* TiCuAl6 in #225: HSE03 bulk modulus 106 GPa
* Sn2CN4 in #41: r²SCAN (remark: without LO-TO splitting) highest phonon wavenumber at q = 0 (without LO–TO splitting) 2182 cm^-1
* D019 Fe3Ga in P63/mmc, -1.6% biaxial strain in the (10-10) plane: GGA-PBEsol cell volume per atom 11.3 Å3/atom [experimental value: unstrained Fe3Ga (Pm-3m): volume = 12.67 Å³/atom (diffraction)]
* atokite (Pd3Sn), (110) biaxial strain, ε = +2%: GGA-PBEsol cell volume per atom 16.1 Å3/atom [experimental value: unstrained Pd3Sn (Pm-3m): volume = 15.61 Å³/atom (diffraction)]
* ordered In0.25Ga0.75P0.25Sb0.75 in #156: GGA-PBEsol lowest Γ-point phonon frequency excluding acoustic modes (imaginary reported as negative) 29.65 cm^-1
* Rh7Pt in #225: HSE calculated bandgap energy 0.00 eV
* BeCd3Te4 in I-42m: HISS+SOC calculated bandgap energy 2.02 eV
* Rb2VCl3F in #71: GGA-PBEsol (remark: not the ground state) cell volume per atom 24.2 Å3/atom
* CrAl5 in P6322: PET-OMAD-S (machine-learned potential) elastic constant C44 87.18 GPa, ν_H 0.184, isotropic aggregate V_P 7.688 km/s, S-wave velocity of the polycrystalline material 4.782 km/s, Θ_D (elastic) 645.1 K
* Ti3SO5 in #157: PBEsol+DMFT calculated bandgap energy 2.60 eV
* La6Al2NO in #225: r²SCAN (remark: doubtful) density of states N(E) averaged over approximately E_F ± 0.2 eV 0.473 states/eV per atom
* In3AlSe6 in R3, -1.5% biaxial strain in the (0001) plane: r²SCAN strain energy per atom 4.921 meV atom⁻¹, average in-plane stress (tensile positive) -2.195 GPa
* TiNbF6 in #225: GGA-PBEsol (remark: without LO-TO splitting) highest phonon wavenumber at q = 0 (without LO–TO splitting) 508 cm^-1
* AgGa4AlSe8 in #111: r²SCAN calculated smallest valence-to-conduction band gap at the same k-point 1.183 eV
* magnesium hafnate (MgHfO3) in #12: r²SCAN average electron effective mass 0.43 m0
* HfNb2 in Cmmm: HSE formation enthalpy 0.08 eV atom⁻¹
* titanium monosulfide (TiS) in #63: GGA-PBEsol density of states N(E) averaged over approximately E_F ± 0.4 eV 0.558 states/eV per atom, frequency of the highest optical mode at Γ in the computed cell 391.4 cm^-1
* BaGe2Sn3 in #191: r²SCAN theoretical density 6.228 g/cc, mean NN distance 3.122 Å, unit-cell parameter a 6.474 Å, cell parameter along the c axis 4.691 Å, ⟨d_NN⟩ (Ge site, 6-fold coordination) 2.999 Å
* LiMgAgTe2 in #119: LDA hole effective mass m_h* harmonically averaged over directions 0.456 m0
* WZrTi2N4 in Pmm2: GGA-PBEsol (remark: without LO-TO splitting) highest phonon wavenumber at q = 0 (without LO–TO splitting) 691 cm^-1
* TaRuAl in #107: r²SCAN resistivity ρ at 300 K 28.6 μΩ·cm
* Pb3Si2 in #166, in the unit cell of Sn3Si2: HSE density of states N(E) averaged over approximately E_F ± 0.2 eV 0.098 states/eV per atom
* Ti2TaVGe2 in #115, in the unit cell of Ti2ZrVGe2: HSE calculated bandgap energy 0.00 eV
* ordered Cd0.2Hg0.4Zn0.4Se in #119: r²SCAN average electron effective mass 0.05 m0